Sr2TeSe2 (I4/mmm) | PET-MAD-S 1.6+D3(BJ) (machine-learned potential) | volume: 30.0 Å³ per atom
Li2Si3O7 (Pbcm), ε_[100] = -0.8%, uniaxial | PET-OMat-S (machine-learned potential) | energy relative to the unstrained cell: 0.215 meV/atom | uniaxial stress, positive in tension: -0.688 GPa
Ta4NbC4 (I4/m) | DFT (r2SCAN) | volume: 12.2 Å³ per atom
BaIn6Si2 (P4/mmm) | hybrid DFT (HSE06) (remark: without LO-TO splitting) | highest zone-center phonon: 394 cm⁻¹
Ti6IrS2 (P-62m) | PET-OMat-S (machine-learned potential) | volume: 15.3 Å³ per atom
CH3Br (P2_1/c), using the CH3Cl cell parameters | PBEsol+D3(BJ) (remark: doubtful) | hole mass (harmonic mean over directions): 2.592 m_e
ordered PbCdS0.5Se1.5 (R3m) | DFT-PBEsol | hole mass (harmonic mean over directions): 0.619 m_e
Ag3InGa2Se6 (C2/m), ε_[100] = +4.5%, uniaxial | DFT-PBEsol | volume: 20.7 Å³ per atom
Pb2AlBiO6 (Fm-3m) | r2SCAN+rVV10 (remark: doubtful) | hole mass (harmonic mean over directions): 0.849 m_e
Y3Rh2AuIn3 (P-62m) | r2SCAN+rVV10 | density of states within about 0.2 eV of the Fermi level: 0.603 states/eV per atom
InGa4Al2N7 (R3m) | DFT-PBEsol | volume: 11.7 Å³ per atom
Ti5Fe4Ir (P4/mmm) | DFT-PBEsol | formation energy: -0.54 eV per atom
La3Mg4Y (P4/mmm) | hybrid DFT (HSE06) | volume: 30.6 Å³ per atom
SrMgNi4Sn2 (R-3m) | DFT (r2SCAN) | formation energy: -0.22 eV per atom
NbCo4Ti5 (P4/mmm) | MS-PBEl | calculated band gap: 0.00 eV
Cu2CrSiSe4 (Pmn2_1), +2.4% (100) biaxial strain | DFT (r2SCAN) | magnetic moment: 0.50 μB per atom
K2S3 (Cmc2_1), ε_[100] = +2.4%, uniaxial | DFT-PBEsol | volume: 26.4 Å³ per atom; vs experimental value: unstrained K2S3 (Cmc21): volume 27.08 Å³/atom (diffraction)
Zr3Ti2S7Se3 (P3m1) | rev-vdW-DF2 | formation energy: -1.49 eV per atom
Ca3SiO (Imma) | GW (G₀W₀@r2SCAN) | calculated smallest direct gap: 0.959 eV; vs experimental value: band gap 0.87 eV (powder, diffuse reflectance)
ordered Sc3Ga0.5Al0.5 (P-6m2) | MACE-MPA-0 (machine-learned potential) | volume: 21.4 Å³ per atom
Sr2Au6In (Fm-3m), pressure: 0.5 GPa | r2SCAN-L | volume: 24.3 Å³ per atom
K2HfBr5I (I4mm) | DFT (LDA) (remark: doubtful: it includes the strain energy of another functional's geometry) | formation energy: -1.81 eV per atom
Bi4S3Te3 (R3m) | r2SCAN+D3(BJ) | lattice constant a: 4.194 Å | lattice constant c: 59.45 Å | density: 7.234 g/cm³ | mean distance to the nearest neighbour: 2.955 Å
quaternary Heusler MnRhCoSn (F-43m) | DFT (LDA) | magnetic moment: 1.24 μB per atom; vs experimental value: saturation moment per atom 1.208 μB (5 K, SQUID magnetometry)